Computed values

With r2SCAN with independent particles and HSE06's gap, we obtain for Ba₂HfSnO₆ (Fm3̄m) an ε_∞ (IPA) of 3.94, a ν_d of 45.1, a variation of the optical absorption onset with polarisation of 0.00 eV and an α(589 nm) of 0.00 per μm. Calculations on Mg₅BeP₄ (P3̄m1) with an independent-particle absorption spectrum (r2SCAN, shifted to HSE06's gap) yield an ε_∞ (IPA) of 8.27, a Δn(ω→0) in the IPA of 0.054, a n(0) (IPA) of 2.88, a variation of the optical absorption onset with polarisation of 0.26 eV and a calculated absorption onset offset E_onset − E_g of 1.11 eV. With r2SCAN with independent particles and HSE06's gap, we obtain for Sc2O2S (P63/mmc) (gap: HSE06, wavelength: 589, thickness: 500) an ε_∞ (IPA) of 5.55. With r2SCAN+rVV10 with independent particles and HSE06's gap, we obtain for AuSiP (R3m) an ε_∞ (IPA) of 11.97, a variation of the optical absorption onset with polarisation of 0.03 eV, a theoretical maximum solar cell efficiency for a film 500 nm thick of 26.0 % and an α(589 nm) of 16.18 per μm. With r2SCAN+rVV10 with independent particles and r2SCAN+rVV10's gap, we obtain for BiSBr (bismuth sulfobromide) (P3m1) an ε_∞ (IPA) of 8.17 and a variation of the optical absorption onset with polarisation of 0.03 eV. Calculations on Cs₂VOF₅ (I4mm) (gap: HSE06, wavelength: 228, thickness: 500) with r2SCAN with independent particles and HSE06's gap yield an ε_∞ (IPA) of 2.53. With r2SCAN with independent particles and HSE06's gap, we obtain for Ca₃MgTiN₄ (Pnna) an ε_∞ (IPA) of 5.24, a ν_d of 14.9, a variation of the optical absorption onset with polarisation of 0.40 eV and an α(589 nm) of 0.00 per μm. With r2SCAN with independent particles and r2SCAN's gap, we obtain for Sr₂PdO₃ (Immm) an ε_∞ (IPA) of 5.37 and a variation of the optical absorption onset with polarisation of 0.20 eV. Calculations on rhombohedral lanthanum aluminate with an independent-particle absorption spectrum (r2SCAN, shifted to HSE06's gap) yield an ε_∞ (IPA) of 4.09, a Δn(ω→0) in the IPA of 0.012, a n(0) (IPA) of 2.02, a birefringence at 589 nm (if below the direct band gap) of 0.012, a n at 589 nm (for ħω < direct E_g) of 2.05 and a variation of the optical absorption onset with polarisation of 0.13 eV. Experiment gives LaAlO3 (R-3c) an electronic permittivity of 4.51 (perovskite, single crystal, FTIR reflectivity with factorized TO-LO fit) and a refractive index of 2 (at 1240 nm, spectroscopic ellipsometry). With r2SCAN+rVV10 with independent particles and HSE06's gap, we obtain for Ca₂ZnN₂ (I4/mmm) an ε_∞ (IPA) of 5.68, a variation of the optical absorption onset with polarisation of 0.04 eV, a theoretical maximum solar cell efficiency for a film 500 nm thick of 6.7 % and an α(589 nm) of 0.03 per μm. With r2SCAN+rVV10 with independent particles and HSE06's gap, we obtain for BaHgTe2 (I41/amd) an ε_∞ (IPA) of 7.96, a variation of the optical absorption onset with polarisation of 0.06 eV, a theoretical maximum solar cell efficiency for a film 500 nm thick of 18.4 % and an α(589 nm) of 2.42 per μm. With an independent-particle absorption spectrum (r2SCAN+rVV10, shifted to HSE06's gap), we obtain for γ-stannous fluoride an ε_∞ (IPA) of 3.41, a variation of the optical absorption onset with polarisation of 0.00 eV and a calculated absorption onset offset E_onset − E_g of 0.70 eV. With r2SCAN with independent particles and r2SCAN's gap, we obtain for Cs₂OsWO₈ (I4̄2m) (gap: own, wavelength: 589, thickness: 500) an ε_∞ (IPA) of 3.99. With an independent-particle absorption spectrum (r2SCAN, shifted to HSE06's gap), we obtain for Cs₂TeO₃ (cesium tellurite) (P321) an ε_∞ (IPA) of 2.98, a ν_d of 30.5, a variation of the optical absorption onset with polarisation of 0.08 eV, an α(240 nm) of 27.72 per μm and a calculated absorption onset offset E_onset − E_g of 0.16 eV. Calculations on CaAl₂C₂ (P3̄m1) with an independent-particle absorption spectrum (r2SCAN, shifted to HSE06's gap) yield an ε_∞ (IPA) of 7.39, a Δn(ω→0) in the IPA of 0.159, a n(0) (IPA) of 2.72, a variation of the optical absorption onset with polarisation of 0.03 eV and a calculated absorption onset offset E_onset − E_g of 1.18 eV. With r2SCAN+rVV10 with independent particles and HSE06's gap, we obtain for InSn₂Cl₅ (P2₁/c) an ε_∞ (IPA) of 5.01, a ν_d of 13.4, a variation of the optical absorption onset with polarisation of 0.24 eV and an α(589 nm) of 0.00 per μm.